compound	symmetry	system	method	remark	result	expt.
Si	Pm-3m	biaxial ε∥ = -1%, (111) plane	GFN1-xTB (tight binding)	-	electronic DOS in a window of about ±0.2 eV centered on the Fermi energy 0.616 states/eV per atom; average electron speed at the Fermi level 8.125 10⁵ m/s; strain-induced change in total energy 2.220 meV per atom; mean in-plane stress (negative in compression) -2.076 GPa	-
1T-HfSe2	P-3m1	-0.8% biaxial strain in the (0001) plane	PBE+D3(BJ)	-	strain-induced change in total energy 1.467 meV per atom; mean in-plane stress (negative in compression) -1.175 GPa	-
C₂SiTa	Pmm2	-	PBEsol	-	electronic DOS in a window of about ±0.2 eV centered on the Fermi energy 0.356 states/eV per atom	-
β-O₅V₂	-	-	PBE+D3(BJ)	-	cell volume per atom 11.6 A^3/atom	O5V2 (Pmmn): volume = 12.91 Å³/atom (diffraction)
AlGaInN₃	Cmc2₁	biaxial ε∥ = +0.5%, (010) plane	PBEsol	-	average electron effective mass 0.17 m_e	-
rock-salt ErP	-	-	PET-OMat-S (machine-learned potential)	without LO-TO splitting	ω_max(Γ) 208 1/cm	-
AlAs₂Ga	P3m1	-	GLLB-SC	-	calculated VBM–CBM gap 1.66 eV	-
O₈Ta₃V	P2/m	biaxial ε∥ = -2%, (001) plane	PBE	doubtful	strain-induced change in total energy 7.249 meV per atom	-
Co3PtPd8Ni4	R3m	at 8 GPa	PBEsol	-	a-axis lattice constant 2.631 Å; unit-cell edge length c 100.7 Å; density 12.04 g/cm^3; mean NN distance 2.521 Å; minimum distance from Pd to its nearest neighbors 2.539 Å; distance from palladium to the furthest atom in its first coordination sphere 2.764 Å	-
NaICl2	R-3m	-	LDA	doubtful	frequency of the lowest Γ-point optical mode (negative values denote imaginary frequencies) 17.45 1/cm	-
NiPtSi₄Ti₂	Pm	-	SCAN	-	electronic DOS in a window of about ±0.2 eV centered on the Fermi energy 0.262 states/eV per atom	-
GeSi2N4	Imma	-	MACE-MPA-0+D3(BJ) (machine-learned potential)	-	enthalpy of formation -0.80 eV per atom	-
B1 InN	-	-	r2SCAN	-	cell volume per atom 12.6 A^3/atom	InN (P63mc): volume = 15.39 Å³/atom (diffraction)
Ir4SiPd	P-6m2	-	WC	-	electronic DOS in a window of about ±0.2 eV centered on the Fermi energy 0.856 states/eV per atom	-
Ba₂O₈Ti₃Y	P4/mmm	-	PBE	-	enthalpy of formation -3.03 eV per atom	-
scrutinyite-type O₂Sn	-	-	r2SCANh	-	calculated VBM–CBM gap 2.88 eV	O2Sn (Pbcn): band gap = 3.74 eV (film, optical transmission)
Co₄Ge₄SrZr	C2/m	biaxial ε∥ = +0.75%, (010) plane	PBE	-	calculated VBM–CBM gap 0.00 eV	-
Mo₂NbS₈W	P3m1	-	PBE	doubtful	electronic DOS in a window of about ±0.4 eV centered on the Fermi energy 0.187 states/eV per atom	-
Hf₂O₆PbSr	P4/mmm	-	HSE06@PBE	-	calculated Eg (direct) 4.735 eV	-
rock-salt InP	-	-	rSCAN	-	cell volume per atom 20.7 A^3/atom	InP (F-43m): volume = 25.41 Å³/atom (diffraction)
WC-type VN	P-6m2	-	PET-OMat-S (machine-learned potential)	-	VRH shear modulus G 258.6 GPa; Young's modulus (Voigt–Reuss–Hill average) 621.5 GPa; C11 680.9 GPa; C12 155.0 GPa; C13 147.8 GPa; C33 884.0 GPa	VN (Fm-3m): shear modulus = 159 GPa (isotropic average); VN (NaCl type, Fm-3m): Young's modulus = 357 GPa
AlB₂N₃	P3m1	-	HSE06	-	calculated Eg (direct) 5.630 eV	-
rock-salt ScSe	Fm-3m	-	PBE	-	density 4.997 g/cm^3; mean NN distance 2.741 Å; a-axis lattice constant 5.482 Å; average distance from the Se site to its 6 nearest neighbors 2.741 Å	a = 5.398 Å (NaCl type, 298 K)
As₂HfLi₅N	P4/mmm	-	WC	-	electronic DOS in a window of about ±0.2 eV centered on the Fermi energy 0.098 states/eV per atom	-